r2SCAN+rVV10 run on Mn2O(OH)Br2 in Pm finished: mean atomic volume = 16.3 Å³/atom
PBEsol run on tetragonal Ti2Rh2SnSb in I-42d, #122 finished: mean atomic volume = 18.8 Å³/atom
r2SCAN run on orthorhombic CaMgScF7 in Imma, #74 finished: mean atomic volume = 14.1 Å³/atom
r2SCAN run on monoclinic V4O7(OH) in Pm, #6 finished: mean atomic volume = 9.2 Å³/atom
r2SCAN run on tetragonal SrMoO4 in P4/nbm, #125 finished: mean atomic volume = 14.6 Å³/atom; vs experimental value: SrMoO4 (I41/a): volume = 14.64 Å³/atom (298 K, diffraction)
r2SCAN run on Na3ScBr6 in P-31c finished: mean atomic volume = 30.0 Å³/atom; vs experimental value: volume = 29.78 Å³/atom (diffraction)
r2SCAN+rVV10 run on Hf3CoN in Cmcm finished: mean atomic volume = 15.3 Å³/atom
r2SCAN+D4 run on rhombohedral TiSbI3Cl4 in R-3, #148 finished: mean atomic volume = 37.0 Å³/atom
r2SCAN+rVV10 run on monoclinic Pt2ThO6 in P21/m, #11 finished: mean atomic volume = 12.7 Å³/atom
PBE run on trigonal La2OsI2 in P-3m1, #164 finished: mean atomic volume = 38.3 Å³/atom
r2SCAN run on trigonal YAl2Si2 in P-3m1, #164 finished: mean atomic volume = 20.0 Å³/atom; vs experimental value: volume = 20.06 Å³/atom (diffraction)
PBE run on cubic EuPtSi in P213, #198 finished: mean atomic volume = 22.2 Å³/atom
r2SCAN run on monoclinic Tb2Rh2CuBe in C2/m, #12 finished: mean atomic volume = 16.4 Å³/atom
r2SCAN+U+rVV10 run on orthorhombic TlMnZrF7 in Cmcm, #63 finished: mean atomic volume = 14.9 Å³/atom; vs experimental value: TlMnZrF7 (P21/m): volume = 15.17 Å³/atom (293 K, diffraction)
r2SCAN run on cubic IrInSn in F-43m, #216 finished: mean atomic volume = 21.3 Å³/atom
PBE run on orthorhombic CoWOF6 in Cmc21, #36 finished: mean atomic volume = 14.6 Å³/atom